First-principles data

Crystal	Symmetry	Case	Theory	Result	observed
CaFeTeO6	P312	-	r²SCAN	lattice parameter along the a axis 5.095 angstrom; c 5.040 angstrom	-
AuSnBi	F-43m	-	r²SCAN	lattice parameter along the a axis 6.883 angstrom	-
Ti3NbZn8	P3m1	Ag replacing Zn (Ag_Zn) (site 1 of 4), sublattice concentration 1/24	r²SCAN	lattice parameter along the a axis 5.044 angstrom; c 8.100 angstrom; mean distance between the dopant and its 6 nearest neighbours 2.570 angstrom; ΔV_atom/V_atom 0.831 %	-
Sc2RhZn	P4/mmm	-	r²SCAN	lattice parameter along the a axis 3.240 angstrom; c 6.719 angstrom; volumetric mass density 6.077 g/cm³; ⟨dNN⟩ 2.817 angstrom; minimum nearest-neighbour distance 2.791 angstrom	-
Nb2MnIn	P4/mmm	-	r²SCAN	lattice parameter along the a axis 2.955 angstrom; c 7.782 angstrom; volumetric mass density 8.687 g/cm³; ⟨dNN⟩ 2.696 angstrom; Nb–neighbour distance averaged over the 4 closest atoms 2.610 angstrom	-
BaMgAu	P31m	-	r²SCAN	lattice parameter along the a axis 8.323 angstrom; c 4.439 angstrom	-
NaAlP2S6	Fdd2	-	HSE	lattice parameter along the a axis 8.327 angstrom; lattice constant b 11.04 angstrom; c 20.83 angstrom	a = 8.04, b = 10.945, c = 20.88 Å (on the paper's own axes)
NbVO5	Pnma	C replacing O (C_O) (site 3 of 4), sublattice concentration 1/20	HSE	lattice parameter along the a axis 11.96 angstrom; lattice constant b 5.543 angstrom; c 6.996 angstrom; average distance from the impurity site to its closest neighbour 1.863 angstrom; ΔV_atom/V_atom 1.696 %	-
Mg4Ag5Bi	P4/mmm	Sb replacing Bi (Sb_Bi), sublattice concentration 1/4	r²SCAN	lattice parameter along the a axis 3.368 angstrom; c 16.96 angstrom; mean distance between the dopant and its 14 nearest neighbours 3.298 angstrom; ΔV_atom/V_atom -0.475 %	-
CdHg2Zn3S6	P3m1	B substituting for Zn (site 2 of 3), 1 in 9	r²SCAN	lattice parameter along the a axis 3.954 angstrom; c 19.78 angstrom; mean distance between the dopant and its 4 nearest neighbours 2.007 angstrom; ΔV_atom/V_atom -1.296 %	-
Mg2PdAl	P6_3/mmc	-	r²SCAN	lattice parameter along the a axis 4.387 angstrom; c 8.642 angstrom; volumetric mass density 4.196 g/cm³; ⟨dNN⟩ 2.699 angstrom; minimum nearest-neighbour distance 2.533 angstrom	-
Y5TiN6	C2/m	P replacing N (P_N) (site 1 of 2), sublattice concentration 1/18	r²SCAN	lattice parameter along the a axis 5.910 angstrom; lattice constant b 10.29 angstrom; c 5.927 angstrom; mean distance between the dopant and its 6 nearest neighbours 2.581 angstrom; ΔV_atom/V_atom 4.271 %	-
rhodium metal	-	Co substitutional (Co_Rh), sublattice concentration 1/27	r²SCAN	lattice parameter along the a axis 3.793 angstrom; mean distance between the dopant and its 12 nearest neighbours 2.659 angstrom; ΔV_atom/V_atom -0.519 %	-
AgCuZnGeTe4	I-4	Cd replacing Ag (Cd_Ag), 12.5% Cd doping	r²SCAN	lattice parameter along the a axis 6.150 angstrom; c 12.29 angstrom; mean distance between the dopant and its 4 nearest neighbours 2.811 angstrom; ΔV_atom/V_atom 0.702 %	-
A15 Nb3Ir	-	Na replacing Ir (Na_Ir), sublattice concentration 1/8	r²SCAN	lattice parameter along the a axis 5.166 angstrom; mean distance between the dopant and its 12 nearest neighbours 2.959 angstrom; ΔV_atom/V_atom 1.074 %	-
ordered Cs0.5Rb0.5Br0.5I0.5	P4/mmm	Te replacing I (Te_I), 12.5% Te doping	GGA-PBEsol	lattice parameter along the a axis 5.195 angstrom; c 7.227 angstrom; mean distance between the dopant and its 6 nearest neighbours 3.660 angstrom; ΔV_atom/V_atom -0.170 %	-
Fe6Co5Pt	P-3m1	Ru replacing Fe (Ru_Fe) (next to 8 Co and 6 Fe), sublattice concentration 1/18	r²SCAN	lattice parameter along the a axis 4.080 angstrom; c 10.01 angstrom; mean distance between the dopant and its 14 nearest neighbours 2.668 angstrom; ΔV_atom/V_atom 0.681 %	-
TaWRu6	P4/mmm	-	r²SCAN	lattice parameter along the a axis 3.851 angstrom; c 7.712 angstrom	-
V2GaC	P6_3/mmc	Sc replacing Ga (Sc_Ga), sublattice concentration 1/8	r²SCAN	lattice parameter along the a axis 2.911 angstrom; c 13.04 angstrom; mean distance between the dopant and its 12 nearest neighbours 2.862 angstrom; ΔV_atom/V_atom 1.655 %	-
ordered In0.6Ga0.4Sb	Cm	-	r²SCAN	lattice parameter along the a axis 7.808 angstrom; lattice constant b 22.62 angstrom; c 4.524 angstrom	-
magnesium tetraboride	Pnma	Ge replacing B (Ge_B) (5-fold site), sublattice concentration 1/32	r²SCAN	lattice parameter along the a axis 5.532 angstrom; lattice constant b 4.483 angstrom; c 7.468 angstrom; mean distance between the dopant and its 5 nearest neighbours 2.057 angstrom; ΔV_atom/V_atom 4.223 %	-
AlB2-type magnesium diboride	P6/mmm	S replacing B (S_B), sublattice concentration 1/48	r²SCAN	lattice parameter along the a axis 3.081 angstrom; c 3.527 angstrom; mean distance between the dopant and its 3 nearest neighbours 1.947 angstrom; ΔV_atom/V_atom 1.305 %	-
wakefieldite (yttrium orthovanadate)	-	Zn replacing vanadium (Zn_V), sublattice concentration 1/8	r²SCAN	lattice parameter along the a axis 7.140 angstrom; c 6.334 angstrom; mean distance between the dopant and its 4 nearest neighbours 1.866 angstrom; ΔV_atom/V_atom 1.107 %	-
InGa4Al3Se8	P3m1	-	r2SCAN+D3(BJ)	lattice parameter along the a axis 3.780 angstrom; c 32.65 angstrom	-
TiPt12Sn3	P4/mmm	In replacing Sn (In_Sn) (site 1 of 2), sublattice concentration 1/6	r²SCAN	lattice parameter along the a axis 3.994 angstrom; c 16.03 angstrom; mean distance between the dopant and its 12 nearest neighbours 2.841 angstrom; ΔV_atom/V_atom -0.152 %	-
titanium monosulfide	P6_3/mmc	Sc replacing Ti (Sc_Ti), sublattice concentration 1/18	r²SCAN	lattice parameter along the a axis 3.284 angstrom; c 6.427 angstrom; mean distance between the dopant and its 6 nearest neighbours 2.528 angstrom; ΔV_atom/V_atom 1.201 %	-
cinnabar-type mercury(II) oxide	-	-	HSE06+D3	lattice parameter along the a axis 3.674 angstrom; c 8.855 angstrom	a = 3.577, c = 8.681 Å (diffraction)
CaCu5-type SrPt5	-	-	r²SCAN	lattice parameter along the a axis 5.445 angstrom; c 4.365 angstrom	a = 5.397, c = 4.364 Å (diffraction)
V5CAs3	P6_3/mcm	Mn replacing vanadium (Mn_V) (8-fold site), sublattice concentration 1/20	r²SCAN	lattice parameter along the a axis 7.096 angstrom; c 5.270 angstrom; mean distance between the dopant and its 8 nearest neighbours 2.563 angstrom; ΔV_atom/V_atom 0.544 %	-
kotulskite (palladium monotelluride)	-	-	r²SCAN	lattice parameter along the a axis 4.184 angstrom; c 5.741 angstrom	a = 4.152, c = 5.671 Å (NiAs-type hexagonal, powder X-ray diffraction)
In2GaAlP4	I-42m	Si substituting for Al, 1 in 4	r²SCAN	lattice parameter along the a axis 5.693 angstrom; c 11.27 angstrom; mean distance between the dopant and its 4 nearest neighbours 2.296 angstrom; ΔV_atom/V_atom -0.262 %	-
germanium	-	-	GGA-PBEsol	lattice parameter along the a axis 5.687 angstrom	a = 5.658 Å (diamond, 298 K)